Calculated properties

With r2SCAN+rVV10, we obtain for Ga₂GeSe₆Sn (#43) a bulk modulus of 26 GPa. Calculations on CaNi4B (P6/mmm) with GGA-PBEsol yield a density of 6.57 g/cm³, an energy above competing phases of -7 meV/atom and a states at Fermi level of 0.50 per eV per atom. Calculations on Er₃PrS₆ (#11) with HSE yield a density of 5.97 g/cm³ and an energy above competing phases of -9 meV/atom. With r²SCAN, we obtain for La4Ni3Zn (Pmm2) a shear modulus of 8 GPa and a Young's modulus of 24 GPa. Calculations on palladium diarsenide (PdAs₂) (#15) with HSE yield a formation energy of -0.42 eV per atom. Calculations on AsInTe (#62) with a photovoltaic cell's simulation (drift-diffusion, with HSE06's gap and AMSET on r2SCAN's bands) yield a cell efficiency under the laser at 638 nm of 9.5 %, a fill factor under the laser at 638 nm of 64 %, a short-circuit current per watt under the laser at 638 nm of 496 mA/W and an open-circuit voltage under the laser at 638 nm of 0.30 V. With r²SCAN, we obtain for the (21-30) surface of LaTh2Si6 (P6/mmm) a surface energy of 0.94 J/m². With r²SCAN, we obtain for NaCl-type manganese telluride a formation energy of -0.52 eV per atom. Experiment gives MnTe (P63/mmc) a formation enthalpy of -109 kJ/mol (at 298 K, from electromotive forces at 300–450 K). Calculations on AsBeNa (#194) with r2SCAN+rVV10 yield a bulk modulus of 49 GPa. Calculations on BaMg₂O₃ (#71) with AFQMC on cohesion (with the RPA's size correction) yield a cohesive energy by AFQMC of 5.12 eV per atom and a share of the cohesive energy that comes from correlation of 34 %. Calculations on Cd₅OS₄ (#119) with r2SCAN+rVV10 yield a density of 5.14 g/cm³, an energy above competing phases of 53 meV/atom and a cohesive energy of 3.02 eV/atom. With r2SCAN+U, we obtain for orthorhombic LaYO3 (Pnma) a formation energy of -3.85 eV per atom. Calculations on the InTi (101) surface (#123) with r²SCAN yield a work function of 4.29 eV. With r²SCAN, we obtain for Co₃FeNi₃ (#160) a density of 8.96 g/cm³, an energy above competing phases of 89 meV/atom, a cohesive energy of 4.68 eV/atom and a states at Fermi level of 0.90 per eV per atom. Calculations on Mn2Si (I4/mmm) with OFR2 yield a formation energy of -0.30 eV per atom. Calculations on I₂NaO₄Sb₃ (#38) with r²SCAN yield a shear modulus of 27 GPa and a Young's modulus of 67 GPa. Calculations on Ca₃MgO₄ (#65) with AFQMC on cohesion (with the RPA's size correction) yield a cohesive energy by AFQMC of 5.36 eV per atom and a share of the cohesive energy that comes from correlation of 33 %. Calculations on Sc4Al2O9 (P21/c) with r²SCAN yield a density of 3.63 g/cm³, an energy above competing phases of 86 meV/atom and a cohesive energy of 6.85 eV/atom. With derived from ABINIT (r2SCAN) and from the RPA on formation and cohesion (on r2SCAN's orbitals), we obtain for RbCu4Se3 (P4/mmm) an excess of the RPA's formation energy over the functional's of -0.04 eV per atom. With r2SCAN+U, we obtain for O₄SiV₂ (#227) a density of 4.61 g/cm³ and an energy above competing phases of -43 meV/atom. Calculations on antifluorite sodium oxide with r²SCAN yield a formation energy of -1.36 eV per atom. Measurements on Na2O (Fm-3m) find a formation enthalpy of -414.22 kJ/mol (298.15 K). Calculations on Al₃N₄Sc (#8) with r²SCAN yield a calculated gap's slope with the logarithm of the volume of -5.29 eV, a gap's slope with pressure of 28.5 meV per GPa and a calculated least direct gap's slope with the logarithm of the volume of -6.04 eV. With r²SCAN, we obtain for AlCo₂Ta (#225) a bulk modulus of 215 GPa. Calculations on the (001) surface of TiRe2 (I4/mmm) with r²SCAN yield a work function of 3.29 eV. With rev-vdW-DF2, we obtain for AsS₂Sb₂ (#12) a volume of 24.4 Å³ per atom. In the lab, it shows a volume of 24.04 Å³/atom (diffraction). With r²SCAN, we obtain for Sr2Nb5O9 (P4/mmm) a formation energy of -2.79 eV per atom. Calculations on CuHfNaSe₃ (#62) with HSE yield a calculated band gap of 1.13 eV. Experimentally, CuHfNaSe3 (P21/m) has a band gap of 1.3 eV (powder, diffuse reflectance). With r2SCAN+rVV10, we obtain for the C₁₁H₁₅BF₂ (120) surface (#2) a surface energy of 0.16 J/m². Calculations on GaO₃Sc (#12) with r²SCAN yield a density of 4.59 g/cm³, an energy above competing phases of 0 meV/atom and a cohesive energy of 6.05 eV/atom. With r²SCAN, we obtain for MnCo2Ga3 (P4/mmm) a magnetisation μ0M in r2SCAN of 0.00 T. Calculations on the Bi₂BrLaO₄ (001) surface (#123) with r²SCAN yield a surface energy of 0.35 J/m². With HSE, we obtain for CdO₆PdSe (#163) a calculated least direct gap of 3.35 eV.